Sn6Si3Ge in R3m, +1% uniaxial strain along [11-20]
functional: PBEsol
remark: without LO-TO splitting
ω_max(Γ): 354 cm-1

Ba₃Mg₂Cu₂As₄ in P3̄m1, no. 164
functional: HSE06
remark: without LO-TO splitting
ω_max(Γ): 290 cm-1

WAlO₄ in C2/m, no. 12, under biaxial strain of +1% in the (001) plane
functional: PBEsol
remark: without LO-TO splitting
ω_max(Γ): 864 cm-1

silicon dioxide (SiO₂) in P6₃22, no. 182, [0001] axis strained uniaxially by +1.6%
functional: PET-OMAD-S (machine-learned potential)
remark: without LO-TO splitting
ω_max(Γ): 1208 cm-1
expt.: unstrained SiO2 (rutile (stishovite), P42/mnm): highest zone-centre phonon = 967 cm⁻¹ (Raman scattering)

Hf2ZnC in P63/mmc
functional: PET-OMat-S (machine-learned potential)
remark: without LO-TO splitting
ω_max(Γ): 591 cm-1

stannite ZnAg₂SnTe₄
functional: r2SCAN
remark: without LO-TO splitting
ω_max(Γ): 187 cm-1

B1 zinc(II) oxide, shear strain of +1.8% between the [110] and [001] directions
functional: PBEsol
remark: without LO-TO splitting
ω_max(Γ): 240 cm-1
expt.: unstrained ZnO (P63mc): highest zone-centre phonon = 551.7 cm⁻¹ (single crystal, 10 K, inelastic neutron scattering)

V₅Mo in P3̄m1, no. 164, under biaxial strain of -1.2% in the (0001) plane
functional: PET-OMAD-S (machine-learned potential)
remark: without LO-TO splitting
ω_max(Γ): 295 cm-1

β-MoNi₄, under biaxial strain of +3% in the (001) plane
functional: PBEsol
remark: without LO-TO splitting
ω_max(Γ): 255 cm-1

Hf₂Mn₃Ga in R3̄m, no. 166, under biaxial strain of -0.5% in the (0001) plane
functional: r2SCAN
remark: without LO-TO splitting
ω_max(Γ): 349 cm-1

HfCoGe₂ in P4/nmm, no. 129, under biaxial strain of +3% in the (110) plane
functional: PET-OMat-S (machine-learned potential)
remark: without LO-TO splitting
ω_max(Γ): 287 cm-1

HfPdGe in F-43m, on the lattice of TiPdGe
functional: PBEsol
remark: without LO-TO splitting
ω_max(Γ): 242 cm-1

CdBe₂S₂Se in Imm2, no. 44, [100] axis strained uniaxially by -1.6%
functional: PBEsol
remark: without LO-TO splitting
ω_max(Γ): 565 cm-1

chalcopyrite MgGeSb₂, pressurized to 1.5 GPa
functional: PBEsol
remark: without LO-TO splitting
ω_max(Γ): 268 cm-1

TaRhIrAl in Pmmm, no. 47
functional: MACE-MPA-0 (machine-learned potential)
remark: without LO-TO splitting
ω_max(Γ): 281 cm-1

Zn₄SeS₂Te in Cm, no. 8, +3.6% strain along the [100] axis, no transverse cell relaxation
functional: r2SCAN
remark: without LO-TO splitting
ω_max(Γ): 275 cm-1

Ta₃W₂Ru in P4/mmm, no. 123
functional: HSE06
remark: without LO-TO splitting
ω_max(Γ): 228 cm-1

K₂Li₂SnSe₄ in C2/m, no. 12
functional: HSE06
remark: without LO-TO splitting
ω_max(Γ): 427 cm-1

Ta₂Si₃C₅ in P3m1, no. 156, [0001] axis strained uniaxially by -2.25%
functional: r2SCAN
remark: without LO-TO splitting
ω_max(Γ): 851 cm-1

Ba₂PbSnSe₃S in Pm, no. 6
functional: PBEsol
remark: without LO-TO splitting
ω_max(Γ): 189 cm-1

CaYPt₂ in P4/mmm, no. 123
functional: PBEsol
remark: without LO-TO splitting
ω_max(Γ): 237 cm-1

TiTaRu₄Al₂ in P4/mmm, no. 123
functional: PBEsol
remark: without LO-TO splitting
ω_max(Γ): 356 cm-1

rock-salt SrO in Fm-3m
functional: PBEsol
remark: without LO-TO splitting
ω_max(Γ): 205 cm-1
expt.: highest zone-centre phonon = 227 cm⁻¹ (infrared dielectric response)

In₅P₂As₂Sb in Cm, no. 8, [100] axis strained uniaxially by +0.8%
functional: PBEsol
remark: without LO-TO splitting
ω_max(Γ): 308 cm-1